Within GGA-PBE, HfCoAs (Pnma) (no spin) is found to have a calculated band-gap energy of 0.00 eV.
Li₆Mn₃Sn₅O₁₆ (P1) was studied in r²SCAN+U, where its atomic volume equals 11.0 Å³/atom.
MnFeVO₅ (C2/c) was studied in r²SCAN, where its magnetic moment equals 0.00 Bohr magnetons per atom.
delafossite EuCuO₂ was studied in GGA-PBE, where its magnetic moment equals 1.50 Bohr magnetons per atom.
Within r²SCANh, Cu₄WS₅ (F4̄3m) is found to have a magnetic moment of 0.00 Bohr magnetons per atom.
Within r²SCAN, ordered W₀.₅Mo₀.₅NiSi (Cmc2₁) is found to have an E_f of -0.47 eV atom⁻¹.
Within r²SCAN+D4, SbSI (P21/m) is found to have an atomic volume of 31.8 Å³/atom. In the lab, SbSI (Pnma) shows a volume of 29.49 Å³/atom (diffraction).
InBi (P6/mmm) was studied in r²SCAN, where its E_f equals 0.06 eV atom⁻¹.
Within r²SCAN+U, Pb2NiMnO6 (R3) is found to have a magnetic moment of 0.50 Bohr magnetons per atom.
ZrTiN2Cl2 (P21/m) (no spin) was studied in r²SCAN+rVV10, where its ρ equals 3.60 g cm⁻³ and its E_coh equals 5.84 eV atom⁻¹.
NaLi2Sb (Fm-3m) was studied in r²SCANh, where its E_f equals -0.72 eV atom⁻¹.
Within DD-r²SCANH with spin-orbit coupling, SrInGaO₄ (Pnma) is found to have a bandgap difference (lowest direct − fundamental, DD-r2SCANH) of 0.03 eV.
Within r²SCAN+rVV10, Rb₄NbSbCl₁₂ (P4/mmm) is found to have a calculated band-gap energy of 0.00 eV.
Within r²SCAN+U, CsPb₂FeO₆ (Pm) is found to have a ρ of 5.85 g cm⁻³ and an E_hull (compound itself excluded from the hull) of 57 meV/atom.
4H-CdI₂ was studied in r²SCAN+D4, where its magnetic moment equals 0.00 Bohr magnetons per atom.
Within r²SCAN, TaO₂ (P2₁/c) is found to have an E_hull (compound itself excluded from the hull) of 80 meV/atom and an E_coh of 7.32 eV atom⁻¹.